Simulation summary

Formula	Space group	System	experimental value	Method	Remark	Result
MoTe2 (molybdenum(IV) telluride)	P63mc, No. 186	2D sheet, 3 layers	MoTe2 (P63/mmc): electron affinity = 4.14 eV (film, 5.6 nm, UPS valence edge combined with the Tauc gap)	HISS	doubtful	electron affinity 3.81 eV
stannite copper cadmium germanium selenide	I-42m, No. 121	selenium-site tellurium, 1 in 16	-	DFT-r2SCAN	-	a-axis length 5.803 Å; unit cell dimension c 11.13 Å; ⟨d⟩ from the doped site to its 4 NNs 2.615 Å; atomic volume change ΔΩ/Ω0 1.435 %
BaSn2Ge	I-42m, No. 121	-	-	DFT-HSE06	-	cell volume per atom 29.3 Å³ per atom
Mg3Y2Cu(10-10) surface	P63/mmc, No. 194	5.1 Å film	-	r2SCAN+SOC	-	calculated band gap 0.00 eV
YCu4Zn2(1 0 1) surface	I4/mmm, No. 139	3.9 Å film	-	vdW-DF3-opt1	-	mean density of states in a window of roughly ±0.2 eV centred on EF 0.591 states/eV per atom
Sc4Ir2Rh(0001) surface	R-3m, No. 166	14.6 Å film	-	DFT-HSE06	doubtful: it includes the strain energy of another functional's geometry	γ_surf 1.15 J m-2
K2TlInO4	P2/m, No. 10	indium-site gallium, 1 in 4	-	DFT-PBEsol	-	substitutional energy -0.11 eV
KRhSe2	R-3m, No. 166	-	-	DFT-PBEsol	-	calculated band gap 0.68 eV